DFT results

[r²SCAN] YZnAl in P63/mmc, -2.4% biaxial strain in the (0001) plane (remark: doubtful: the average over energy may be far from the value at the Fermi level itself, and can even change the other way): DOS near E_F (about ±0.2 eV) = 0.505 states/eV per atom
[r2SCAN+rVV10] In3GaAs3Sb in P4/mmm: DOS near E_F (about ±0.2 eV) = 0.499 states/eV per atom
[WC] Co2PdSi2 in P4/mbm: DOS near E_F (about ±0.2 eV) = 0.541 states/eV per atom
[v2-sregTM] 1T-ZrTe2 in P-3m1, -2% uniaxial strain along [11-20]: DOS near E_F (about ±0.2 eV) = 0.289 states/eV per atom, average band velocity magnitude at E_F = 4.310 10⁵ m/s
[optPBE-vdW] LaRu2Si in Cmcm, at 4 GPa: DOS near E_F (about ±0.2 eV) = 0.647 states/eV per atom
[LDA] BaPtIrSi2 in I-4m2: DOS near E_F (about ±0.2 eV) = 0.423 states/eV per atom
[HSE] Hf2Ni3CuAl2 in P3m1: DOS near E_F (about ±0.2 eV) = 0.242 states/eV per atom
[rMS-RPBEl] Nb4CrMn3 in P4/mmm: DOS near E_F (about ±0.2 eV) = 0.563 states/eV per atom, spin polarization P close to the Fermi level = -19.54 %, maximum local spin moment = 0.278 μ_B
[LDA (VWN)] Cu4AgGa in Cmmm, on the lattice of Au4AgGa: DOS near E_F (about ±0.2 eV) = 0.354 states/eV per atom
[HSE] V6WFe in Amm2, -0.5% biaxial strain in the (001) plane: DOS near E_F (about ±0.2 eV) = 0.720 states/eV per atom, energy relative to the unstrained structure = 0.649 meV/atom, mean biaxial stress (tension positive) = -1.651 GPa
[LDA] L10 NiPt, +1.5% shear strain between [001] and [100]: DOS near E_F (about ±0.2 eV) = 1.756 states/eV per atom, average band velocity magnitude at E_F = 2.929 10⁵ m/s, spin polarization P close to the Fermi level = -24.70 %, maximum local spin moment = 0.486 μ_B, energy relative to the unstrained structure = 1.269 meV/atom, shear stress = 2.124 GPa [expt.: unstrained Ni0.5Pt0.5 (alloy, Fm-3m): ordered moment 0.28 μB (for Ni, magnetic diffuse neutron scattering)]
[WC] VIrRhCo in Pmmm, at 8 GPa: DOS near E_F (about ±0.2 eV) = 0.601 states/eV per atom, average band velocity magnitude at E_F = 4.200 10⁵ m/s
[optB88-vdW] Hf2NbGa2 in P4/mbm, on the lattice of Ta2NbGa2: DOS near E_F (about ±0.2 eV) = 0.775 states/eV per atom
[r²SCAN] Zr3O in P6322, -1.5% biaxial strain in the (11-20) plane: DOS near E_F (about ±0.2 eV) = 0.596 states/eV per atom, energy relative to the unstrained structure = 5.705 meV/atom, mean biaxial stress (tension positive) = -3.619 GPa
[LDA+SOC] Fe2CoPt in I4/mmm: DOS near E_F (about ±0.2 eV) = 1.394 states/eV per atom, maximum local spin moment = 2.415 μ_B, largest absolute orbital contribution to an atom's magnetic moment = 0.073 μ_B
[mTASK] PuGa2 in P6/mmm, +2.25% biaxial strain in the (11-20) plane, other dimensions held: DOS near E_F (about ±0.2 eV) = 0.945 states/eV per atom, average band velocity magnitude at E_F = 2.335 10⁵ m/s, spin polarization P close to the Fermi level = 64.29 %, maximum local spin moment = 5.657 μ_B
[HSE] Ca2Zn5Al2 in P4/mmm (remark: doubtful): DOS near E_F (about ±0.2 eV) = 0.301 states/eV per atom
[GGA-PBEsol] Y4Ga3Sn in Pmm2: DOS near E_F (about ±0.2 eV) = 0.771 states/eV per atom
[LDA] beta-wolfram (remark: doubtful): DOS near E_F (about ±0.2 eV) = 0.368 states/eV per atom
[MS1] Cr6SnP in Pm-3: DOS near E_F (about ±0.2 eV) = 0.837 states/eV per atom
[GGA-PBEsol] CoIr2Pd3 in R32: DOS near E_F (about ±0.2 eV) = 1.603 states/eV per atom, spin polarization P close to the Fermi level = -10.74 %, maximum local spin moment = 1.809 μ_B
[HSE] LiAu2 in Fd-3m, on the lattice of LiPt2: DOS near E_F (about ±0.2 eV) = 0.191 states/eV per atom
[BLYP] V2W7 in P-3m1: DOS near E_F (about ±0.2 eV) = 0.434 states/eV per atom
[GGA-PBEsol] WNi2 in Cmcm: DOS near E_F (about ±0.2 eV) = 0.733 states/eV per atom
[LDA] ScIr2Ga in Fm-3m: DOS near E_F (about ±0.2 eV) = 0.097 states/eV per atom, isotropic shear modulus μ (Hill approximation) = 104.0 GPa, Hill Young's modulus E_H = 271.4 GPa, C11 = 333.4 GPa, C12 = 180.1 GPa, C44 = 127.7 GPa
[PBEsol+SOC] MnTiZr6 in P-6m2: DOS near E_F (about ±0.2 eV) = 1.141 states/eV per atom, maximum local spin moment = 3.541 μ_B, largest absolute orbital contribution to an atom's magnetic moment = 0.003 μ_B
[HSE] Y3PdNiCuSi3 in P-6: DOS near E_F (about ±0.2 eV) = 0.228 states/eV per atom
[r²SCAN] HfAuZn4 in F-43m: DOS near E_F (about ±0.2 eV) = 0.766 states/eV per atom
[r²SCAN] PtAgF6 in R-3, +3% uniaxial strain along [1-100]: DOS near E_F (about ±0.2 eV) = 1.000 states/eV per atom, energy relative to the unstrained structure = 0.408 meV/atom, tension-positive uniaxial stress = 0.549 GPa
[LDA] Ta7Ni in I4/mmm: DOS near E_F (about ±0.2 eV) = 0.737 states/eV per atom
[HISS+SOC] Pt6GaGe in I-42m: DOS near E_F (about ±0.2 eV) = 0.422 states/eV per atom
[r2SCAN-L] Fe2Pt in P-3m1: DOS near E_F (about ±0.2 eV) = 1.089 states/eV per atom, spin polarization P close to the Fermi level = -74.60 %, maximum local spin moment = 2.983 μ_B